Simulation summary

crystal, space group, system, experimental value, method, remark, result
SrNi2Ge2, I4/mmm, "(100) surface, 4.2 Å film", -, DFT-PBEsol, -, vacuum work function 3.72 eV
CdZn₅S₃Se₃, P3m1, "P_S center (site 2 of 3), 1 of 9 replaced", -, MS2, "doubtful: the moment doesn't fit the electron count, so bands are partly filled on this k-mesh", net spin magnetization integrated over the cell 0.556 Bohr magnetons; maximum local spin moment 0.080 Bohr magnetons
ordered Mg₀.₅Zn₀.₅O, P3m1, "(112̄0) face, slab thickness = 8.2 Å", -, PET-MAD-S 1.6 (machine-learned potential), -, surface energy σ 1.35 J/m²
SiGeC4N8, P-43m, -, -, DFT (LDA), doubtful: it includes the strain energy of another functional's geometry, energy relative to the composition-weighted average of SiC₂N₄ and GeC₂N₄ in their Pn3̄m forms -0.244 meV/atom
ZrTiO4, C2/m, -, "ZrTiO4 (orthorhombic, Pbcn): density 5.15 g/cm³ (theoretical density from unit cell)", DFT-PBEsol, -, lattice constant a 12.64 Å; lattice constant b 3.853 Å; length of lattice vector c 6.783 Å; density ρ 4.256 g/cm^3; mean nearest-neighbour distance 1.908 Å; conventional-cell β 106.4 deg
zincblende InP, -, "(110) face, slab thickness = 12.5 Å", "bulk InP (cubic (-43m), F-43m): band gap 1.35 eV", HSEsol, -, calculated band gap Eg 1.79 eV
WReSe4, P-1, "sheet, 2 layers", -, PBE+D3(BJ), "doubtful: the cells may differ in a second way, such as a distortion that only some of them made, so their differences needn't come from the stated change", electronic density of states near the Fermi level (within about 0.2 eV) 0.202 states/eV per atom
ordered Mg₀.₂₅Zn₀.₇₅S, P4̄3m, -, "Mg0.25Zn0.75S (alloy, P63mc): band gap 3.95 eV (film, 300 K, optical transmission)", WC, -, calculated band gap Eg 2.26 eV
Ga4AlP5, I-4m2, -, -, MACE-MPA-0+D3(BJ) (machine-learned potential), -, ΔEf -0.45 eV/atom
α-quartz SiO2, P3121, "(0001) surface, 5.5 Å film", "SiO2 (quartz, P3121): mean surface energy 0.78 J/m² (powder)", DFT-PBE, -, surface energy σ 2.23 J/m²
TiTa₂N₃, I4/mmm, -, -, DFT-PBEsol, -, lattice constant a 3.064 Å; length of lattice vector c 12.97 Å; density ρ 12.31 g/cm^3; mean nearest-neighbour distance 2.127 Å; minimum interatomic distance 2.107 Å
AgCuPdSn, Pmn2₁, -, -, DFT-PBE, -, electronic density of states near the Fermi level (within about 0.2 eV) 0.362 states/eV per atom
ordered Sn₀.₁₂₅Si₀.₃₇₅Ge₀.₅, Pmm2, "V_Ge× center (next to 4 Si), 32-atom supercell, elemental reference states", -, PET-OMAD-S (machine-learned potential), -, defect formation energy 3.07 eV
huntite-type YFe3B4O12, R32, "N substituting for O (site 3 of 3), 4.17% N", -, DFT-PBE, not the ground state, maximum local spin moment 4.058 Bohr magnetons
NbMo₃C₂N₂, P3m1, "P_N center (next to 3 Mo and 3 Nb), +1.2% biaxial strain in the (0001) plane, 1/8 doping", -, DFT-PBE, -, electronic density of states near the Fermi level (within about 0.4 eV) 0.301 states/eV per atom
hexagonal close-packed Ir, -, "(0001) face, slab thickness = 20.0 Å", "Ir (fcc, Fm-3m): work function 5.3 eV (polycrystal)", RPBE, -, vacuum work function 5.42 eV